{"formula": "K2NaLiSSe", "sg": "Pmm2", "case": "(100) in-plane biaxial strain of -1%", "xc": "r2SCAN+D3(BJ)", "computed E_gap [eV]": 3.25}
{"formula": "Sn2GePb5", "sg": "Pm", "case": "(001) in-plane biaxial strain of +1.5%", "xc": "DFT-HSE06", "volume per atom [Å3/atom]": 38.4}
{"formula": "Zn6S2SeTe3", "sg": "P3m1", "xc": "DFT-PBEsol", "C33 [GPa]": 111.5, "C44 [GPa]": 23.15, "Hill-averaged Poisson ratio": 0.301, "longitudinal sound speed in the polycrystalline material [km s⁻¹]": 4.225, "isotropic aggregate VS [km s⁻¹]": 2.255, "Debye characteristic temperature from elastic data [K]": 260.1}
{"formula": "CaZnP", "sg": "C2/m", "case": "under uniaxial strain of +3% in the [010] direction, other dimensions fixed", "xc": "evGW0@r2SCAN", "computed minimum direct band gap [eV]": 1.520}
{"formula": "YTlSSe", "sg": "P-6m2", "xc": "LC-ωPBE", "C33 [GPa]": 87.27, "C44 [GPa]": 24.08, "Hill-averaged Poisson ratio": 0.265, "longitudinal sound speed in the polycrystalline material [km s⁻¹]": 3.690, "isotropic aggregate VS [km s⁻¹]": 2.087, "Debye characteristic temperature from elastic data [K]": 229.3}
{"formula": "NaCuSe", "sg": "Cmcm", "case": "at a pressure of 8 GPa", "xc": "DFT-HSE06", "computed minimum direct band gap [eV]": 2.898}
{"formula": "Br2ICl", "sg": "C2/m", "case": "-3% biaxial strain in the (001) plane", "xc": "r2SCAN+D3(BJ)", "softest optical mode frequency at q = 0 (negative if unstable) [cm⁻¹]": 38.03}
{"formula": "ordered Ge2.5Si0.5C", "sg": "R3m", "xc": "DFT (LDA)", "density of states within about 0.2 eV of the Fermi energy [states/eV per atom]": 0.101}
{"formula": "SrCO3", "sg": "R3m", "case": "+0.75% uniaxial deformation along [0001]", "expt.": "unstrained SrCO3 (Pnma): volume = 12.76 Å³/atom (diffraction)", "xc": "BEEF-vdW", "volume per atom [Å3/atom]": 13.8}
{"formula": "B4P3N", "sg": "Imm2", "case": "(010) in-plane biaxial strain of +2%", "xc": "DFT (LDA)", "remark": "doubtful: the gap is so narrow that the bands may be crossed or inverted", "computed E_gap [eV]": 0.10}
{"formula": "CaSn2Se2S", "sg": "Amm2", "xc": "mBEEF", "computed E_gap [eV]": 0.33}
{"formula": "Ba2ZrSnO6", "sg": "Fm-3m", "xc": "DFT-PBEsol", "remark": "doubtful", "lattice thermal conductivity (κxx + κyy + κzz)/3 at 300 K [W/(m K)]": 5.894, "directionally averaged lattice thermal conductivity at 300 K without isotope scattering [W/(m K)]": 5.942}